In the lab, bulk Si3N4 (cubic spinel, Fd-3m) shows a band gap of 4.8 eV (powder, soft X-ray absorption and emission spectroscopy). At the HSE06@PBE level, the (0001) surface of beta-Si3N4 (space group P63/m) (4.4 Å film) shows a calculated minimum direct energy gap of 2.696 eV.